InGaAl2S6 (space group Cm); r2SCAN meta-GGA (remark: doubtful: it includes the strain energy of another functional's geometry); E_form: -0.97 eV/atom
Ca6AuMg (space group C2/m); DFT (PBE); E_form: -0.17 eV/atom
SnHgSe2 (space group P-4m2); DFT (PBEsol); E_form: -0.12 eV/atom
La2CdGe (space group Amm2); DFT (PBEsol) (remark: doubtful: it includes the strain energy of another functional's geometry); E_form: -0.54 eV/atom
CdPbO2 (space group P4mm); rev-vdW-DF2; E_form: -1.03 eV/atom
WZ InP; revTPSS (remark: doubtful: it includes the strain energy of another functional's geometry); E_form: -0.15 eV/atom [experimental value: InP (F-43m): formation enthalpy -88.7 kJ/mol (298 K)]
Co2MnO5 (space group C2/c); PBE+U; E_form: -1.43 eV/atom
ZrSe2 (space group I41/amd); rVV10; E_form: -1.17 eV/atom
Ga3As2Sb (space group P3m1); DFT (PBEsol); E_form: -0.22 eV/atom
TiSiO4 (space group C2); MACE-MPA-0+D3(BJ) (machine-learned potential); E_form: -3.00 eV/atom
PbGeBr6 (space group P312); SevenNet-l3i5+D3(BJ) (machine-learned potential); E_form: -0.84 eV/atom
Sc2ReO5 (space group P4/n); DFT (PBEsol); E_form: -2.71 eV/atom
GaFe3O6 (space group R3); DFT (PBEsol); E_form: -1.45 eV/atom
MnFePt6 (space group P4/mmm); revTPSS (remark: doubtful: it includes the strain energy of another functional's geometry); E_form: -0.29 eV/atom
Sn2SbI (space group P3m1); DFT (PBEsol); E_form: -0.17 eV/atom
B3PAsSb (space group Cm); DFT-LDA (remark: doubtful: it includes the strain energy of another functional's geometry); E_form: 0.01 eV/atom
GdPtHgMg (space group F-43m); PET-OMat-S (machine-learned potential); E_form: -0.68 eV/atom
marcasite FeTe2; rev-vdW-DF2; E_form: -0.22 eV/atom [experimental value: formation enthalpy -17.3 kcal/mol (ε, 298 K)]
moissanite-6H (SiC), initial symmetry P63mc; DFT (PBE) (remark: doubtful: it includes the strain energy of another functional's geometry); E_form: -0.27 eV/atom [experimental value: formation enthalpy -65.2 kJ/mol (6H, 298 K)]
W3Se4Te2 (space group P3m1); PET-OMAD-S (machine-learned potential) (remark: doubtful: it includes the strain energy of another functional's geometry); E_form: -0.14 eV/atom
Pt6GaSb (space group P4/mmm); r2SCAN meta-GGA; E_form: -0.33 eV/atom
CuIn (space group R-3m); r2SCAN+rVV10; E_form: 0.18 eV/atom
YP (space group P63/mmc); DFT (PBE); E_form: -1.47 eV/atom [experimental value: YP (NaCl type, Fm-3m): formation enthalpy -73.7 kcal/mol, or -1.6 eV/atom]
Heusler Li2NaSb; PET-OMAD-S+D3(BJ) (machine-learned potential); E_form: -0.66 eV/atom
B2 RhMg; r2SCAN meta-GGA (remark: doubtful: it includes the strain energy of another functional's geometry); E_form: -0.49 eV/atom
Y5Pb3 (space group P63/mcm); WC (remark: doubtful: it includes the strain energy of another functional's geometry); E_form: -0.65 eV/atom [experimental value: formation enthalpy -518.4 kJ/mol (high-temperature direct synthesis calorimetry)]
RbAgSe (space group F-43m); SevenNet-l3i5 (machine-learned potential); E_form: -0.39 eV/atom
L10 TiAl; PET-OMAD-S (machine-learned potential); E_form: -0.41 eV/atom [experimental value: formation enthalpy -72.7 kJ/mol]
TaHf2S4Se2 (space group P-3m1); DFT-LDA (remark: doubtful: it includes the strain energy of another functional's geometry); E_form: -1.36 eV/atom
LiScZr2O6 (space group C2/m); DFT (PBEsol); E_form: -3.16 eV/atom
WMoRuB2 (space group Cmmm); DFT (PBEsol); E_form: -0.32 eV/atom
Co2Ni3Al5 (space group Cmmm); DFT (PBEsol); E_form: -0.64 eV/atom